Computed values

Calculations on Cd4SSe2Te [I-4m2, no. 119] with WC yield an electronic density of states near the Fermi level (within about 0.2 eV) of 0.332 states/eV per atom.
Calculations on CoPdNi [Imm2] with r2SCAN meta-GGA yield an electronic density of states near the Fermi level (within about 0.2 eV) of 0.718 states/eV per atom, a mean Fermi speed of 3.890 10⁵ m/s, a near-EF spin polarization of -64.68 % and a maximum site-projected spin moment of 2.107 μB.
With DFT (PBEsol), we obtain for Ni5In3 [Cmmm, no. 65] (-1.6% biaxial strain parallel to (010)) an electronic density of states near the Fermi level (within about 0.2 eV) of 0.581 states/eV per atom, a strain energy per atom of 4.638 meV/atom and a ⟨σ∥⟩ (tension positive) of -3.544 GPa.
With r2SCAN meta-GGA, we obtain for PtCoCu6 [P4/mmm, no. 123] (+2.4% biaxial strain parallel to (001)) an electronic density of states near the Fermi level (within about 0.2 eV) of 0.369 states/eV per atom, a near-EF spin polarization of -27.02 % and a maximum site-projected spin moment of 1.816 μB.
Calculations on TaZn2 [Fd-3m] with mBEEF yield an electronic density of states near the Fermi level (within about 0.2 eV) of 0.383 states/eV per atom.
Calculations on ScRhGe [P-62m, no. 189] with DFT (PBEsol) yield an electronic density of states near the Fermi level (within about 0.2 eV) of 0.412 states/eV per atom.
With AM05, we obtain for Ca3TaO6 [C2/m] (+4.5% biaxial strain in the (100) plane) an electronic density of states near the Fermi level (within about 0.2 eV) of 0.867 states/eV per atom, a strain energy per atom of 32.42 meV/atom and a ⟨σ∥⟩ (tension positive) of 8.377 GPa.
With vdW-DF2, we obtain for CoSn8 [P-62m] (remark: doubtful) an electronic density of states near the Fermi level (within about 0.2 eV) of 0.697 states/eV per atom.
Calculations on Au3Sb2 [Ibam, no. 72] with BEEF-vdW yield an electronic density of states near the Fermi level (within about 0.2 eV) of 0.421 states/eV per atom.
Calculations on TaS2 [R3m, no. 160] (at a pressure of 6 GPa) with rVV10 yield an electronic density of states near the Fermi level (within about 0.2 eV) of 0.777 states/eV per atom, a mean Fermi speed of 2.749 10⁵ m/s, an isotropic shear modulus μ (Hill approximation) of 46.31 GPa, a Hill Young's modulus EH of 119.1 GPa, a second-order elastic constant C11 of 225.2 GPa and a second-order elastic constant C12 of 81.24 GPa.
With DFT-LDA, we obtain for Pb2Si2CGe3 [Cmm2, no. 35] an electronic density of states near the Fermi level (within about 0.2 eV) of 0.364 states/eV per atom.
Calculations on PtZrSe3Te [Pm, no. 6] (uniaxial strain ε = +1.5% along [001]) with DFT-LDA yield an electronic density of states near the Fermi level (within about 0.2 eV) of 0.215 states/eV per atom.
Calculations on LaFe2Si [P63/mmc, no. 194] with r2SCAN meta-GGA yield an electronic density of states near the Fermi level (within about 0.2 eV) of 0.907 states/eV per atom, a near-EF spin polarization of -16.54 %, an isotropic shear modulus μ (Hill approximation) of 32.63 GPa, a Hill Young's modulus EH of 83.48 GPa, a second-order elastic constant C11 of 131.4 GPa and a second-order elastic constant C12 of -7.12 GPa.
Calculations on Co2Al [P63/mmc] with vdW-DF-cx yield an electronic density of states near the Fermi level (within about 0.2 eV) of 1.745 states/eV per atom, a near-EF spin polarization of -61.64 % and a maximum site-projected spin moment of 1.188 μB.
Calculations on Fe3Sn [P63/mmc, no. 194] (-0.5% biaxial strain parallel to (10-10)) with TM yield an electronic density of states near the Fermi level (within about 0.2 eV) of 0.597 states/eV per atom, a near-EF spin polarization of -0.21 % and a maximum site-projected spin moment of 2.292 μB. Experiment gives unstrained Fe3Sn (P63/mmc) an ordered moment of 2.27 μB (single crystal, for Fe, 2 K, SQUID saturation magnetisation per Fe).
With DFT (PBEsol), we obtain for Cd2AuZn3 [R-3m, no. 166] an electronic density of states near the Fermi level (within about 0.2 eV) of 0.250 states/eV per atom.